| crystal | space group | case | functional | remark | result | experiment |
|---|---|---|---|---|---|---|
| wurtzite gallium(III) arsenide | P6_3mc | with the lattice vectors of AlAs | DFT (LDA) | without LO-TO splitting | highest optical phonon frequency at Γ 274 cm⁻¹ | GaAs (P63mc): highest zone-centre phonon = 267 cm⁻¹ (nanostructure, Raman scattering at room temperature) |
| In2GaAlO6 | Cm | - | DFT-PBE | - | reciprocal of the direction-averaged inverse hole effective mass 3.402 mₑ | - |
| epsilon-tantalum mononitride | P-62m | (0001) plane strained biaxially by -1.5% | PET-OMAD-S (machine-learned potential) | - | E_strain 9.854 meV atom⁻¹; direction-averaged in-plane stress σ_ip (positive for tension) -9.741 GPa | - |
| Bi2GdY | R-3m | with the lattice vectors of GdYSb2 | DFT-PBEsol | - | maximum local spin moment 6.943 μB | - |
| CaSe2 | I4/mmm | - | rVV10 | - | average volume per atom 26.8 Å3/atom | - |
| antiperovskite Cr3GaN | Pm-3m | +2% biaxial strain in the (001) plane | PET-OMat-S (machine-learned potential) | - | average volume per atom 11.5 Å3/atom | - |
| tantalum(V) oxide (Ta2O5) | Pmm2 | - | DFT-PBEsol | - | d_max from Ta to its first coordination shell 2.330 Å | - |
| yttrium orthoaluminate (YAlO3) | R-3c | [0001]–[1-100] shear strain: +2.25% | DFT-PBE | - | calculated minimum direct band gap 5.008 eV | - |
| CsH2Rb | P4/mmm | - | GW (G0W0 from PBE) | - | calculated minimum direct band gap 4.239 eV | - |
| AuInPd2 | Fm-3m | - | DFT-PBE | - | density of states within about 0.2 eV of the Fermi energy 0.367 states/eV per atom; ⟨v_F⟩ 9.270 10⁵ m/s | - |
| AgCo2Pd | P-6m2 | ε = +1.6% along [1-100], all other strain components zero | EAM (force field) | - | E_strain 2.652 meV atom⁻¹; uniaxial stress (+ tensile, − compressive) 3.801 GPa | - |
| PbCaSb4O12 | P-31m | -1% uniaxial strain along [1-100] | PET-MAD-S 1.6 (machine-learned potential) | - | E_strain 0.804 meV atom⁻¹; uniaxial stress (+ tensile, − compressive) -1.778 GPa | - |
| AlGa3N2P2 | Cm | - | DFT-PBEsol | - | density of states within about 0.2 eV of the Fermi energy 0.085 states/eV per atom | - |
| NbTa2 | P-3m1 | - | revPBE | - | E_f 0.27 eV atom⁻¹ | - |
| Al3Ga3N5P | Cm | (001) plane strained biaxially by -1.5% | PBE+D4 | doubtful | density of states within about 0.4 eV of the Fermi energy 0.021 states/eV per atom | - |
| Ta3Nb3AsP5 | Cm | -3.6% uniaxial strain along [001] | DFT-PBEsol | - | average volume per atom 15.6 Å3/atom | - |